Crystal  Symmetry  Case  Method  Theoretical band gap [eV]  expt.
Zr2TaTe6  C2/m  -  HSE06+D3(BJ)  0.0  -
SrPd2SnP  I4mm  -2.4% biaxial strain in the (001) plane  MS2  0.0  -
SrCuSb  P4/nmm  on the lattice of SrCuBi  HSE  0.0  -
Sn2Cu5S7  C2  -  HSEsol  0.0  Sn2Cu5S7 (C2): optical gap 1.45 eV (film, direct, p-type, 5.3e20 cm-3 holes, Tauc plot)
C  C2/m  +0.5% uniaxial strain along [100]  HSE  4.9  unstrained C (diamond, Fd-3m): band gap 5.4 eV (0 K)
Rh8Ag  I4/mmm  -  HSE12s  0.0  -
HgBrI  Cmc21  at 2 GPa  HSE06+D3  2.9  HgBrI (alloy, Cmc21) at ambient pressure: band gap 2.7 eV (approximate absorption edge from UV-vis diffuse reflectance)
CsY2H7  Cmmm  -  HSE  3.5  -
Sn2AlTaO6  R-3  on the lattice of Ge2AlTaO6  r2SCAN+rVV10  1.3  -
ordered KCuS0.5Te0.5  Amm2  -  PBE0  3.1  -
Ba2Cu4Sn3Bi  P-4m2  -  r2SCAN+SOC  0.0  -
PbZn5Se2Te4  P3m1  on the lattice of HgZn5Se2Te4  PBEsol0  2.0  -
IrN2  P21/c  +1% uniaxial strain along [010], other dimensions held  GLLB-SC  0.6  -
Zr5CdPb3  P63/mcm  -  HSE  0.0  -
ZrTaAl  P63/mmc  -  HSE  0.0  -
CuInSnO4  Imma  -  GGA-PBEsol  0.0  -